CrO2 in Pbcn, orthorhombic was studied in DFT (PBEsol), where its formation enthalpy equals -1.97 eV/atom. Measurements on CrO2 (P42/mnm) find a formation enthalpy of -139 kcal/mol (298 K).
Within vdW-DF-C09, ZrNbRu2Si2 in Pm, monoclinic is found to have a theoretical band gap of 0.00 eV.
VNiSi in F-43m (+3% biaxial strain in the (111) plane) was studied in DFT (LDA), where its density of states N(E) averaged over approximately E_F ± 0.2 eV equals 1.353 states/eV per atom, its mean Fermi velocity ⟨v_F⟩ equals 1.286 10⁵ m/s, its spin polarization ratio near the Fermi energy equals 83.66 % and its highest spin moment of any atom equals 0.904 Bohr magnetons.
MgCd2Zn3O6 in P3m1, trigonal (-1% equibiaxial strain in (0001)) was studied in DFT (LDA), where its theoretical band gap equals 0.19 eV.
CoCu3 in P-6m2, hexagonal was studied in EAM (force field), where its atomic volume equals 11.7 A^3/atom.
Within DFT (r2SCAN), HfSi2 in Fddd, orthorhombic is found to have an atomic volume of 16.0 A^3/atom. In the lab, HfSi2 (Cmcm) shows a volume of 16.23 Å³/atom (diffraction).
Within PET-MAD-S 1.6 (machine-learned potential), C11b NbSi2 in I4/mmm is found to have a lowest ω_opt(Γ) (< 0 if imaginary) of 272.3 cm⁻¹.
LaScO3 in C2/m, monoclinic was studied in DFT (PBEsol), where its effective mass of electrons equals 1.02 m_0.
3C-SiC in F-43m, cubic (+2% strain applied along the [110] axis) was studied in HSE06@PBE, where its theoretical minimum direct band gap equals 5.590 eV. Experiment gives unstrained SiC (3C, F-43m) a smallest direct gap of 6.0 eV (298 K).
MoW2N3 in P-62c, hexagonal (+2% equibiaxial strain in (11-20)) was studied in PET-MAD-S 1.6 (machine-learned potential) (remark: doubtful), where its total energy per atom referenced to zero strain equals 14.40 meV/atom and its mean biaxial stress (tension positive) equals 11.51 GPa.
CaSnO2 in R3m, rhombohedral was studied in PW91, where its hole effective mass m_h* harmonically averaged over directions equals 1.601 m_0.
Within hybrid DFT (HSE06), ZnPbPAs in P3m1, trigonal is found to have a theoretical band gap of 0.00 eV.
Within DFT (PBE), Zr3Al3C5 in P6_3/mmc, hexagonal (-1.5% strain applied along the [1-100] axis) is found to have an atomic volume of 12.2 A^3/atom.
ZnS in P6_3mc, hexagonal ((11-20) biaxial strain, ε_∥ = +1.6%, ε_⊥ = 0) was studied in DFT (PBEsol), where its total energy per atom referenced to zero strain equals 4.783 meV/atom and its mean biaxial stress (tension positive) equals 2.741 GPa.
CoCuAl2 in P4/mmm, tetragonal was studied in DFT (PBE), where its magnetization M equals 0.11 Bohr magnetons per atom.
Within PBE0@PBE, a sheet of ZrAsBr (-1.2% uniaxial strain in its plane, at right angles to a shortest lattice vector) is found to have a theoretical minimum direct band gap of 3.069 eV.
Within GFN1-xTB (tight binding), 2H-WSe2 in P6_3/mmc, hexagonal (at 0.5 GPa) is found to have a theoretical band gap of 1.30 eV. Experimentally, WSe2 (P63/mmc) has a band gap of 1.2 eV (n-type).
AgCdN in P6_3/mmc, hexagonal was studied in PBE+D3(BJ), where its formation enthalpy equals 0.83 eV/atom.
A 2D slab of Ga2Te2ClI (+3% equibiaxial in-plane strain) was studied in HSE03 (remark: doubtful), where its EA equals 4.41 eV.
AgBiSCl2 in Cmcm, orthorhombic was studied in DFT (LDA), where its atomic volume equals 22.5 A^3/atom. Experimentally, it has a volume of 24.02 Å³/atom (diffraction).
Within DFT (PBEsol), ZrSnS4 in P-4m2, tetragonal (at 2 GPa) is found to have an atomic volume of 20.5 A^3/atom.
LaScTa2O8 in Cm, monoclinic (-1% strain applied along the [100] axis) was studied in MACE-MPA-0 (machine-learned potential), where its atomic volume equals 13.8 A^3/atom.
In2AlAsSb2 in P3m1, trigonal was studied in PET-OMat-S (machine-learned potential), where its bulk modulus B_0 equals 42 GPa.
Lu2ScInN4 in I-4m2 was studied in PET-MAD-S 1.6+D3(BJ) (machine-learned potential), where its atomic volume equals 12.4 A^3/atom.
Within hybrid DFT (HSE06), stannite Cu2CdSnSe4 in I-42m, tetragonal (at 4 GPa) is found to have a theoretical minimum direct band gap of 0.438 eV. In experiments on Cu2CdSnSe4 (I-42m) at ambient pressure, the band gap is 0.96 eV.
Within DFT (PBE), Sn2Ge7Pb3 in P3m1 is found to have a density of states N(E) averaged over approximately E_F ± 0.4 eV of 0.259 states/eV per atom.
Within DFT (r2SCAN), CsNiSO4 in Pnma, orthorhombic is found to have a magnetization M of 0.14 Bohr magnetons per atom.
MgCu2VO4 in P-6m2 was studied in PET-OMAD-S (machine-learned potential), where its atomic volume equals 11.1 A^3/atom.
Nb2MoSi6 in C222 (-0.75% biaxial strain in the (001) plane) was studied in DFT (r2SCAN), where its largest Nb–ligand distance in the first coordination shell equals 2.769 Å and its strain along the (001) plane normal equals 0.359 %.
Within revPBE, MgAl2TiO6 in R-3, rhombohedral (remark: without LO-TO splitting) is found to have a highest phonon wavenumber at q = 0 (without LO–TO splitting) of 730 cm⁻¹.
IrRhCo8 in P3m1, trigonal (+0.75% equibiaxial strain in (0001)) was studied in DFT (PBE), where its atomic volume equals 11.9 A^3/atom.
Within DFT (LDA), Ge7C in Pmn2_1, orthorhombic is found to have a lowest ω_opt(Γ) (< 0 if imaginary) of 47.08 cm⁻¹.